DFT results

Compound  Space group  Case  Functional  Remark  Result  expt.
osmium pentachloride  C2/m  -  r2SCAN+rVV10  -  volume 24.3 Å³/atom  -
CuRb3F5  Immm  -  DFT-r2SCAN  the magnetic order is undecided  largest atomic moment 0.78 μB; magnetisation 0.07 T; lead of parallel spins over the best other order 0.0 meV per magnetic atom  -
protactinium pentafluoride  P4/n  -  r2SCAN+rVV10  -  net moment 0.00 μB/atom  -
ScK5S4  I-4  -  r2SCAN+rVV10  -  energy of formation -1.51 eV/atom  -
CuPb2F6  Cmcm  -  DFT-r2SCAN  -  energy of formation -2.28 eV/atom  -
AgVO3  I-4m2  -  DFT-PBE  -  density 3.27 g/cm³; energy above competing phases 3 meV/atom; cohesive energy 5.15 eV/atom  AgVO3 (orthorhombic): density = 5200 kg/m³
FeLiF4  Cmmm  -  r2SCAN+U  -  volume 10.8 Å³/atom  -
Mn3FeB4  Pm  -  DFT-r2SCAN  -  largest atomic moment 2.26 μB; magnetisation 1.45 T; size of the spin polarisation at Fermi level 7 %; lead of parallel spins over the best other order 100 meV per magnetic atom  -
ordered NaIn0.5Al0.5Se2  I-4  -  r2SCAN+rVV10  -  net moment 0.00 μB/atom  -
Cs6Fe4O7Se2  P-3m1  -  r2SCAN+rVV10  -  largest atomic moment 3.42 μB; magnetisation 0.00 T; lead of parallel spins over the best other order -485 meV per magnetic atom  -
CdS2O7  P21/c  start: r²SCAN  G0W0@r2SCAN  -  least direct gap by G0W0 from r2SCAN 7.97 eV; excess of the least direct gap over the band gap by G0W0 from r2SCAN 0.00 eV  -
AlSrSi  P-6m2  -  DFT-PBE  -  energy of formation -0.40 eV/atom  -
Rh2Sb  Fm-3m  -  DFT-r2SCAN  -  energy of formation -0.37 eV/atom  -
Sr2ScSbO6  P21/c  -  DD-r2SCANH with spin-orbit coupling  -  excess of the least direct gap over the band gap by DD-r2SCANH 0.00 eV  -
Li2Mg5Ni3O10  P-1  -  DFT-r2SCAN  -  energy of formation -2.21 eV/atom  -
half-Heusler MgLiSb  -  -  r2SCANh  -  energy of formation -0.73 eV/atom  -
Ni3Mg2Gd3La  Amm2  -  DFT-r2SCAN  -  net moment 0.83 μB/atom  -
V2BaH6  Fd-3m  -  DFT-r2SCAN  -  lead of parallel spins over the best other order -318 meV per magnetic atom  -
Mg3SiSe4I2  Pnma  -  DFT-r2SCAN  -  net moment 0.00 μB/atom  -
ordered MgTe0.5S0.5  I-42d  -  DFT-HSE06  -  computed band gap 3.40 eV  -
MgMn4Te5  Cmcm  -  r2SCAN+rVV10  -  largest altermagnetic splitting 0.62 eV; mean altermagnetic splitting 0.137 eV; lead of the best altermagnetic order over the best other 4.3 meV per magnetic atom  -
Cu3CsSe2  P-3m1  -  DFT-r2SCAN  the crystal is unstable  energy given off on taking up O2 3.26 eV per molecule  -
Pt4Fe5Zr  P4/m  -  DFT-r2SCAN  -  density 13.23 g/cm³; energy above competing phases 119 meV/atom; cohesive energy 5.60 eV/atom; states at Fermi level 0.79 per eV per atom  -
Ti2TaCo6Ge3  P-3m1  -  DFT-r2SCAN  -  volume 12.5 Å³/atom  -
NiTiAs  P-62m  -  r2SCAN+rVV10  -  energy of formation -0.83 eV/atom  -
V2Na5F9  Cm  -  r2SCAN+U  -  volume 13.4 Å³/atom  -
In2Ba3O4S2  Amm2  -  r2SCAN+rVV10  -  net moment 0.00 μB/atom  -
chalcopyrite LGSe  -  -  rev-vdW-DF2  -  net moment 0.00 μB/atom  -
Heusler Cu2TiIn  Fm-3m  -  DFT-r2SCAN  -  density 8.08 g/cm³; cohesive energy 3.87 eV/atom; states at Fermi level 0.45 per eV per atom  -
PbNiSc  Pnma  -  DFT-r2SCAN  -  energy of formation -0.40 eV/atom  -
cotunnite-type calcium hydride  -  -  DFT-r2SCAN  -  volume 11.8 Å³/atom  volume = 11.98 Å³/atom (diffraction)
Mn5MgTe8  P-3m1  -  r2SCAN+rVV10  -  volume 26.9 Å³/atom  -